Calculated properties

Task: estimate the DFT (PBEsol) result for Bi (Pm-3m) (under 10 GPa pressure).
Answer: volume per atom 29 Å3/atom
Experiment gives Bi (R-3m) at ambient pressure a volume of 35.07 Å³/atom (78 K, diffraction).

Q: What does optB88-vdW give for NaNbO2 (sodium niobium oxide) (R-3m) (remark: doubtful: it includes the strain energy of another functional's geometry)?
A: The heat of formation is -2.3 eV per atom.

Q: What does DFT (PBEsol) give for PbSn4Te5 (lead tin telluride) (I4/mmm) (under uniaxial strain of +2% in the [100] direction)?
A: The lattice parameter c is 31.59 angstrom, the ρ_calc is 6.883 g/cm³, the mean nearest-neighbor separation is 3.141 angstrom, the shortest Sn–neighbor distance in the first coordination shell is 3.127 angstrom, the d_max from Sn to its first coordination shell is 3.176 angstrom and the strain averaged over the two transverse directions is -0.607 %.

Q: What does DFT (PBEsol) give for TiW4Ru5 (P4/mmm) (+2.4% biaxial strain in the (001) plane)?
A: The DOS within ~0.2 eV of EF is 0.878 states/eV per atom and the average in-plane stress (σxx + σyy)/2 (tensile > 0) is 9.453 GPa.

Task: estimate the DFT (PBEsol) result for InK2O2Se2Tl (Pmm2) (+2.4% [100]/[001] shear strain).
Answer: DOS within ~0.4 eV of EF 0.203 states/eV per atom, strain energy -0.064 meV/atom and shearing stress (τ) -0.002 GPa

Q: What does DFT (PBEsol) give for Sr2HfNbO6 (P4/m)?
A: The DOS within ~0.2 eV of EF is 0.265 states/eV per atom.

Task: estimate the WC result for ordered AlAs0.5Sb0.5 (P3m1) (-1% equibiaxial strain in (0001)).
Answer: calculated min. direct gap 0.430 eV

Task: estimate the DFT (PBEsol) result for phi-AgIn2 (remark: doubtful: it includes the strain energy of another functional's geometry).
Answer: heat of formation 0.0 eV per atom

Task: estimate the PET-MAD-S 1.6 (machine-learned potential) result for intermetallic Nb3Sn (Pm-3m) (under 6 GPa pressure).
Answer: volume per atom 18 Å3/atom
In experiments on Nb3Sn (Pm-3n) at ambient pressure, the volume is 18.33 Å³/atom (diffraction).

Q: What does optB88-vdW give for In4N3P (P-43m)?
A: The heat of formation is 0.0 eV per atom.

Q: What does EAM (force field) give for intermetallic CoPt3Cu2 (P3m1) (-1.5% equibiaxial strain in (11-20))?
A: The volume per atom is 13 Å3/atom.

Q: What does r2SCAN+D3(BJ) give for NbWMo2S8 (niobium tungsten molybdenum sulfide) (Pmm2)?
A: The calculated E_gap is 0.0 eV.